Computed values

- NiCu$_{2}$Al$_{2}$, (010) slab, ~7 Å slab cut parallel to {001} of the tetragonal parent structure, with Ga occupying the outermost Al sites: SG4 work function φ 4.43 eV
- PdNiAu$_{6}$(100) in I4/mmm, 4.0-Å-thick slab: HSE06 work function φ 5.12 eV
- Mg$_{2}$Au$_{3}$Bi(101) in P4/mmm, 9.5-Å-thick slab: optB88-vdW work function φ 4.20 eV
- Ba$_{3}$IrO$_{6}$(010) in C2/m, 9.0-Å-thick slab: PBEsol (remark: not the ground state; doubtful: the cell isn't fully relaxed) work function φ 3.81 eV
- HfPdAgAl(110) in F$\bar{4}$3m, 13.6-Å-thick slab: PBEsol work function φ 4.33 eV
- Pd2AgSn in Fm-3m, (110) surface, 9.0 Å film: PBEsol work function φ 4.78 eV
- TiRu$_{3}$P$_{2}$(010) in Pmc2$_{1}$, 13.6-Å-thick slab: PBEsol work function φ 4.01 eV
- MgPt$_{2}$Si$_{2}$(010) in C2/m, 6.8-Å-thick slab: PBEsol work function φ 4.66 eV
- TaNi$_{5}$(110) in C2/m, 12.8-Å-thick slab: r²SCAN work function φ 4.79 eV
- Sc2SiS, (11-20) film, about 7 Å thick ({110} on the underlying cubic axes), with Y for the outermost Sc: HSE06 work function φ 3.61 eV
- Ta$_{10}$W(001) in C2/m, 6.2-Å-thick slab: BEEF-vdW work function φ 4.01 eV
- Mn$_{5}$Ga$_{6}$(001) in Immm, 5.9-Å-thick slab: PBEsol work function φ 4.58 eV
- Ba$_{2}$Al(10$\bar{1}$0) in P$\bar{6}$2m, 15.2-Å-thick slab: HSE06 work function φ 2.11 eV
- anti-CdCl2-type yttrium hypocarbide(11$\bar{2}$0), 5.3-Å-thick slab: PBEsol work function φ 2.97 eV [experimental value: Y2C (R-3m): work function = 2.9 eV (polycrystal, photoelectron spectroscopy)]
- Ta$_{3}$TiC$_{2}$Sn$_{2}$(11$\bar{2}$0) in P3m1, 8.0-Å-thick slab: r²SCAN work function φ 4.04 eV
- Ti2TaZn6 in P6/mmm, (10-10) surface, 18.9 Å film: HSE06 work function φ 4.59 eV